First-principles data

Task: estimate the BLYP result for rock-salt MgS(001) surface (Fm-3m) (film thickness 15.5 Å).
Answer: calculated band-gap energy 2.57 eV

Task: estimate the WC result for monoclinic ordered Sn0.25Si0.75O2 (C2).
Answer: calculated band-gap energy 3.64 eV

Task: estimate the WC result for the (100) surface of FeB-type TiSi (Pnma) (13.1 Å film).
Answer: calculated band-gap energy 0.00 eV
Measurements on bulk TiSi (Pnma) find a band gap of 0 eV (metallic, no gap).

Task: estimate the GGA-PBEsol result for monoclinic BaLa2ZrO6(001) surface (P21/c) (film thickness 6.0 Å).
Answer: calculated band-gap energy 2.82 eV

Q: What does r2SCAN+D3(BJ) give for trigonal ordered AlP0.5Sb0.5 (P3m1)?
A: The calculated band-gap energy is 0.69 eV.

Task: estimate the GGA-PBEsol result for orthorhombic FeCoP(001) surface (Pnma) (film thickness 9.7 Å).
Answer: calculated band-gap energy 0.00 eV

Q: What does GGA-PBE give for monoclinic ordered CdSe0.2Te0.8 (Cm) (remark: doubtful: it relaxed to a cell whose proportions differ from the given one's by over 8%)?
A: The calculated band-gap energy is 0.36 eV.
Measurements on CdSe0.2Te0.8 (alloy, F-43m) find a band gap of 1.43 eV (photoluminescence).

Q: What does GGA-PBE give for the (100) surface of HfSnS4 (P21) (18.6 Å film)?
A: The calculated band-gap energy is 0.64 eV.

Q: What does GGA-PBEsol give for orthorhombic ordered ScSn0.5Ge0.5SbTe4 (C222)?
A: The calculated band-gap energy is 0.00 eV.

Task: estimate the GGA-PBEsol result for cubic RuAg2 (Fm-3m).
Answer: calculated band-gap energy 0.00 eV

Q: What does r²SCAN give for TaNbRu2 (P2/m)?
A: The calculated band-gap energy is 0.00 eV.

Task: estimate the GGA-PBE result for orthorhombic NbW(010) surface (Cmmm) (film thickness 20.5 Å).
Answer: calculated band-gap energy 0.00 eV